First-principles data

Compound & Space group & System & Theory & Result & expt. \\
\hline
Lu2HgSe4 & Fd-3m & - & r²SCAN+rVV10 & magnetic moment per atom 0.00 μB per atom & - \\
Li5Sn & Cmcm & - & DFT-PBE & volumetric mass density 2.41 g/cm^3; atomisation energy per atom 2.16 eV per atom; density of states at the Fermi energy 0.39 per eV per atom & - \\
Au1 Na3 S2 & #167 & - & DFT-PBE & shear elastic modulus 13.5 GPa; tensile modulus 35 GPa & - \\
Ba2 In1 Zn3 & #8 & - & DFT-r2SCAN & volumetric mass density 5.89 g/cm^3; E$_{hull}$ (compound itself excluded from the hull) 60 meV/atom; atomisation energy per atom 2.11 eV per atom; density of states at the Fermi energy 0.78 per eV per atom & - \\
Al2 La1 Mg1 & #65 & - & DFT-r2SCAN & magnetic moment per atom 0.00 μB per atom & - \\
B4 Li1 Y1 & #65 & - & DFT-PBE & volumetric mass density 3.79 g/cm^3; E$_{hull}$ (compound itself excluded from the hull) 93 meV/atom; atomisation energy per atom 5.54 eV per atom; density of states at the Fermi energy 0.31 per eV per atom & - \\
Mn1 Si1 Ti1 & #189 & - & DFT-r2SCAN & E$_{form}$ -0.67 eV per atom & - \\
Cl9 Cs3 Mo2 & #164 & - & r²SCAN+U+rVV10 & E$_{form}$ -1.79 eV per atom & - \\
Pt4 Rh4 V1 & #139 & - & DFT-r2SCAN & E$_{form}$ -0.31 eV per atom & - \\
Br6 Li1 Mn1 Ru1 & #5 & - & PBEsol+DMFT at 600 K & relative spectral weight of the magnetic ions at the poorer edge of that gap 78 % & - \\
Hg3O2Cl2 & P21/c & - & DFT-HSE06 & calculated E$_g$ (direct) 1.34 eV & - \\
CsFeNbSe4 & I-4 & - & DFT-r2SCAN & maximum on-site magnetic moment 3.30 Bohr magnetons; saturation magnetisation μ_0M_s 0.00 T; energy advantage of parallel spin alignment over the best alternative arrangement -6.7 meV per magnetic atom & - \\
Y2FeScO6 & R3 & - & r²SCAN+U & calculated energy gap 3.01 eV & - \\
Cl6 Mn1 Pd1 Rb2 & #123 & element: Pd & PBEsol+U+V (U and V by linear response) & PBEsol+U+V max. site moment 4.41 Bohr magnetons & - \\
H1 S1 Si1 & #14 & - & DFT-r2SCAN & E$_{form}$ -0.37 eV per atom & - \\
Ni1 O3 Tc1 & #161 & - & DFT-HSE06 & E$_{form}$ -1.52 eV per atom & - \\
Li1 P1 Sr1 & #194 & - & LAK & volumetric mass density 3.10 g/cm^3; E$_{hull}$ (compound itself excluded from the hull) -65 meV/atom & - \\
Co4 Cu1 O5 & #2 & - & r²SCAN+U & volumetric mass density 6.45 g/cm^3; E$_{hull}$ (compound itself excluded from the hull) 39 meV/atom & - \\
Li1 N1 O1 Si1 & #9 & - & DFT-HSE06 & E$_{form}$ -1.84 eV per atom & - \\
Bi1 Rb1 Sr1 & #129 & - & DD-RSH-CAM with spin-orbit coupling & calculated energy gap 1.23 eV & - \\
B2 Ir2 Sr1 & #70 & - & DFT-r2SCAN & mean atomic volume 15.3 A^3/atom & volume 15.19 Å³/atom (diffraction) \\
Cd1 Cu1 Zr2 & #225 & - & DFT-PBE & volumetric mass density 7.52 g/cm^3; E$_{hull}$ (compound itself excluded from the hull) 131 meV/atom; atomisation energy per atom 4.18 eV per atom; density of states at the Fermi energy 1.49 per eV per atom & - \\
lithium cobalt oxide & #12 & - & DFT-HSE06 & calculated energy gap 1.53 eV & - \\
Fe1 Li1 Mn1 O4 & #31 & - & r²SCAN+U & volumetric mass density 4.42 g/cm^3 & - \\
B2 GdRh & - & - & DFT-r2SCAN & maximum on-site magnetic moment 7.08 Bohr magnetons; saturation magnetisation μ_0M_s 1.98 T; absolute spin polarisation at the Fermi level 1 % & GdRh (phase not stated): saturation moment per atom 3.3 μB (4.2 K) \\
Cl2 Nb1 S1 Se1 & #12 & - & r²SCAN+rVV10 & E$_{form}$ -1.22 eV per atom & - \\
Hf1 Mo1 Ti1 & #63 & - & DFT-PBE & magnetic moment per atom 0.00 μB per atom & - \\
Bi1 Ca1 K1 & #216 & - & DFT-r2SCAN & E$_{form}$ -0.58 eV per atom & - \\
lithium aluminum disulfide & #26 & - & DFT-HSE06 & calculated energy gap 4.39 eV & - \\
Ba2 Cd1 O6 W1 & #87 & - & DFT-PBEsol & mean atomic volume 14.3 A^3/atom & - \\
Ge1 In7 Ir1 O8 & #216 & - & DFT-r2SCAN & volumetric mass density 7.57 g/cm^3; E$_{hull}$ (compound itself excluded from the hull) -25 meV/atom; atomisation energy per atom 4.50 eV per atom & - \\
Rb2Li3AlS4 & C222 & - & DFT-PBE & mean atomic volume 22.7 A^3/atom & - \\